{"formula": "RbAg3Se2", "sg": "P-3m1", "case": "Br substituting for Se, 1 in 12", "xc": "HSE06", "calculated widest gap near the Fermi level [eV]": 1.165, "calculated gap between filled and empty levels [eV]": 0.789, "net spin moment of the cell [μB]": 1, "largest spin moment on one atom [μB]": 0.170}
{"formula": "Pb6 S5 Se1", "sg": "P-3m1", "case": "neutral vacant Pb site (site 3 of 3), calculated in a cell of 36 atoms", "xc": "DD-r²SCANH", "calculated widest gap near the Fermi level [eV]": 0.952}
{"formula": "Hg2 Mo2 O7", "sg": "P-1", "xc": "HISS", "calculated widest gap near the Fermi level [eV]": 3.700, "calculated gap between filled and empty levels [eV]": 3.700}
{"formula": "griceite (LiF)", "case": "neutral vacant F site, calculated in a cell of 32 atoms", "xc": "PBEsol+D3", "calculated widest gap near the Fermi level [eV]": 5.903, "calculated gap between filled and empty levels [eV]": 1.619, "lab value": "undoped LiF (Fm-3m): band gap 14.2 eV (bulk)"}
{"formula": "LiBa2ReN4", "sg": "P21/m", "case": "Rb substituting for Ba (4-fold site), 1 in 8", "xc": "r²SCAN+rVV10", "calculated widest gap near the Fermi level [eV]": 1.999, "calculated gap between filled and empty levels [eV]": 0.000}
{"formula": "W3MoS7Se", "sg": "Pm", "case": "neutral W-on-S antisite (site 5 of 7), 24-atom cell", "xc": "HSE06", "calculated widest gap near the Fermi level [eV]": 0.551, "calculated gap between filled and empty levels [eV]": 0.551, "net spin moment of the cell [μB]": 2, "largest spin moment on one atom [μB]": 1.406}
{"formula": "Rb4AuI2Cl", "sg": "P2/m", "xc": "revM11", "calculated widest gap near the Fermi level [eV]": 7.658, "calculated gap between filled and empty levels [eV]": 7.658}
{"formula": "Mg3Ti5BiO15", "sg": "P1", "case": "far pair", "xc": "HSE06", "calculated widest gap near the Fermi level [eV]": 2.068, "calculated gap between filled and empty levels [eV]": 2.068, "interaction energy of the pair (negative for attraction) [eV]": -0.883}
{"formula": "Pb7 Se5 Te2", "sg": "C2/m", "case": "neutral vacant Se site (site 3 of 3), calculated in a cell of 42 atoms", "xc": "PBEsol", "calculated widest gap near the Fermi level [eV]": 0.221, "calculated gap between filled and empty levels [eV]": 0.221}
{"formula": "Fe1 Ga3", "sg": "P4_2/mnm", "xc": "PBEsol", "calculated widest gap near the Fermi level [eV]": 0.368, "calculated gap between filled and empty levels [eV]": 0.368}
{"formula": "Ag3 O8 Pd1 Sc3", "sg": "C2/m", "case": "neutral vacant O site (next to 1 Ag, 1 Pd and 2 Sc), calculated in a cell of 30 atoms", "xc": "GW (G0W0 from r²SCAN)", "calculated widest gap near the Fermi level [eV]": 2.097, "calculated gap between filled and empty levels [eV]": 2.097}
{"formula": "BaLa2ZnS5", "sg": "I4/mcm", "case": "Hf substituting for La, 1 in 8", "xc": "revM06", "calculated widest gap near the Fermi level [eV]": 1.709, "net spin moment of the cell [μB]": 1, "largest spin moment on one atom [μB]": 0.442}
{"formula": "N3 P1 Zn2", "sg": "Cmc2_1", "case": "Ni substituting for P, 12.5% Ni-doped", "xc": "DD-PBE0", "calculated widest gap near the Fermi level [eV]": 2.078, "calculated gap between filled and empty levels [eV]": 1.536, "net spin moment of the cell [μB]": 1, "largest spin moment on one atom [μB]": 0.703, "lab value": "undoped N3 P1 Zn2 (Cmc21): band gap 3.8 eV (powder, 295 K, diffuse reflectance)"}
{"formula": "C1 Cu1 N1 S1", "sg": "P6_3mc", "case": "Se substituting for C, substitution level 1/8", "xc": "r2SCAN", "calculated widest gap near the Fermi level [eV]": 1.370, "calculated gap between filled and empty levels [eV]": 0.412, "lab value": "undoped C1 Cu1 N1 S1 (P63mc): band gap 3.6 eV"}
{"formula": "Al1 N7 Sc4 Y2", "sg": "R-3m", "case": "neutral vacant Y site, calculated in a cell of 42 atoms", "xc": "PBEsol", "calculated widest gap near the Fermi level [eV]": 0.402, "calculated gap between filled and empty levels [eV]": 0.000}
{"formula": "Mo3 S6 Se2 W1", "sg": "Imm2", "xc": "rVV10", "calculated widest gap near the Fermi level [eV]": 0.667, "calculated gap between filled and empty levels [eV]": 0.667}